DFT results

CdTl$_2$GeSe$_4$ (#121) by HSEsol => calculated direct band gap 0.99 eV, ρ$_{calc}$ 7.12 g/cm^3, decomposition energy ΔE$_d$ (compound minus competing phases) -9 meV/atom; vs experiment: band gap = 1.71 eV (tetragonal), density = 6.995 g/cm³ (tetragonal, calculated from X-ray cell)
Cs$_2$CaMoF$_6$ (cesium calcium molybdenum fluoride) (#225) by DFT-HSE06 => calculated direct band gap 2.33 eV
Pb$_2$PdCl$_6$ (lead palladium chloride) (#2) by DFT-HSE06 => calculated direct band gap 2.79 eV
MgMnS$_2$ (magnesium manganese sulfide) (#58) by r2SCAN+rVV10 => calculated direct band gap 1.69 eV
PdRb$_2$I$_2$Br$_4$ (#139) by HSEsol => calculated direct band gap 0.91 eV, calculated band gap with SOC 0.59 eV, ρ$_{calc}$ 4.68 g/cm^3, decomposition energy ΔE$_d$ (compound minus competing phases) 43 meV/atom
Li3BaCuSe3 (Cmme) by DFT-HSE06 => calculated direct band gap 1.93 eV
Ba3Er2O6 (C2/m) by DFT-HSE06 (remark: 4f levels left out) => calculated direct band gap 4.32 eV
Hg$_3$Te$_2$Cl$_2$ (#199) by HSE06+D3 => calculated direct band gap 2.86 eV, ρ$_{calc}$ 7.79 g/cm^3, decomposition energy ΔE$_d$ (compound minus competing phases) -56 meV/atom; vs experiment: smallest direct gap = 2.82 eV (295 K, absorption edge), density = 7.12 g/cm³ (powder)
RbSiON (#45) by DFT-HSE06 => calculated direct band gap 5.04 eV
Ti$_2$Sm$_2$O$_5$S$_2$ (#139) by DFT-HSE06 (remark: 4f levels left out) => calculated direct band gap 1.92 eV; vs experiment: band gap = 2.13 eV
KLi3TiO4 (Fmm2) by r2SCANh => calculated direct band gap 5.88 eV, ρ$_{calc}$ 2.62 g/cm^3, decomposition energy ΔE$_d$ (compound minus competing phases) 77 meV/atom
Li$_3$AuO$_2$ (lithium gold oxide) (#72) by HSE06+D3 => calculated direct band gap 2.11 eV, ρ$_{calc}$ 6.98 g/cm^3, decomposition energy ΔE$_d$ (compound minus competing phases) 147 meV/atom
Mo$_3$O$_3$Cl$_{11}$ (#1) by r2SCAN+U+rVV10 => calculated direct band gap 0.62 eV
LiGeCl$_3$ (#173) by DFT-HSE06 => calculated direct band gap 4.21 eV
LiInF$_4$ (lithium indium fluoride) (#60) by DFT-HSE06 => calculated direct band gap 6.63 eV
vacancy-ordered double perovskite Rb$_2$TeCl$_6$ by DFT-HSE06 => calculated direct band gap 3.51 eV